DFT results

## Al2As4GaLiSn in P3m1, no. 156
r2SCAN results
atomic volume: 23.5 Å³/atom

## Cl3O3Ta2 in Amm2, no. 38
HSEsol results
atomic volume: 24.1 Å³/atom

## LuGaAl in P-6m2, no spin
r2SCAN results
atomic volume: 19.0 Å³/atom

## Ge4Te5 in P-3m1, no. 164, spin-restricted
r2SCAN+rVV10 results
atomic volume: 27.2 Å³/atom

## CaPd6Sb6Sr2Ti3 in P-3m1, no. 164
r2SCAN results
atomic volume: 21.9 Å³/atom

## C16LiNa2Te in R-3m, no. 166
r2SCAN results
atomic volume: 12.7 Å³/atom

## Ag5Li3P8Si4 in P2, no. 3
r2SCAN results
atomic volume: 18.1 Å³/atom

## CuLuO3 in Ama2, no. 40
r2SCAN+U results
atomic volume: 11.6 Å³/atom

## HgPt5Zn4 in P4/mmm, no. 123
r2SCAN results
atomic volume: 14.8 Å³/atom

## Ag2ZnSiSe4 in I-4
r2SCAN results
atomic volume: 24.1 Å³/atom

## NaPt2Si2 in I4/mmm, no. 139
LDA results
atomic volume: 17.0 Å³/atom

## LuNiO3 perovskite in P21/c, no. 14
r2SCAN+U results
atomic volume: 10.3 Å³/atom
expt.: volume 10.31 Å³/atom (diffraction)

## Dy7Mo6O30Sc in R-3, no. 148, spin-restricted
r2SCAN+U results
atomic volume: 11.9 Å³/atom

## InPt2Se3 in P-3m1, no. 164
r2SCAN+rVV10 results
atomic volume: 21.1 Å³/atom

## BiILa4O4 in Cmmm, no. 65
r2SCAN results
atomic volume: 23.1 Å³/atom

## Mg2SSe in R-3m, no. 166
r2SCAN+rVV10 results
atomic volume: 18.9 Å³/atom

## Se12Zr7 in P-31m, no. 162
rev-vdW-DF2 results
atomic volume: 24.0 Å³/atom

## AgI in P3221, no. 154
r2SCAN+D4 results
atomic volume: 30.7 Å³/atom
expt.: AgI (P6mm): volume 34.45 Å³/atom (diffraction)

## N5PSi2Zn in P21, no. 4
r2SCAN results
atomic volume: 10.7 Å³/atom

## KPbSb in Pnma, no. 62
r2SCAN+rVV10 results
atomic volume: 35.3 Å³/atom

## orthorhombic perovskite GaLaO3
HSE06 results
atomic volume: 11.8 Å³/atom
expt.: volume 11.74 Å³/atom (diffraction)

## Ag4P12Zn in P21/c, no. 14
r2SCAN results
atomic volume: 18.8 Å³/atom

## SSeW in P-3m1, no. 164
r2SCAN+D4 results
atomic volume: 19.5 Å³/atom

## AlBr6Sc in R3, no. 146
r2SCAN+rVV10 results
atomic volume: 28.5 Å³/atom

## I2Sb in Fd-3m, no. 227
r2SCAN+rVV10 results
atomic volume: 49.4 Å³/atom

## C in Fd-3m, no. 227, spin-restricted
r2SCAN results
atomic volume: 5.6 Å³/atom
expt.: C (Fd-3m): volume 5.67 Å³/atom (diffraction)

## Ag3As12Ge3KSi3Sn4 in C2, no. 5
r2SCAN+rVV10 results
atomic volume: 24.4 Å³/atom

## Pd5Te2 in C2/m
r2SCAN results
atomic volume: 17.5 Å³/atom

## rutile-type O2Os
r2SCAN results
atomic volume: 10.7 Å³/atom
expt.: volume 10.75 Å³/atom (diffraction)

## S6Sc3Y2 in C2/m, no. 12
r2SCAN+rVV10 results
atomic volume: 20.5 Å³/atom

## Mo2NaO4 in P-1, no. 2
r2SCAN+U results
atomic volume: 13.6 Å³/atom

## GePt6Y2 in C2/m, no. 12
r2SCAN results
atomic volume: 18.0 Å³/atom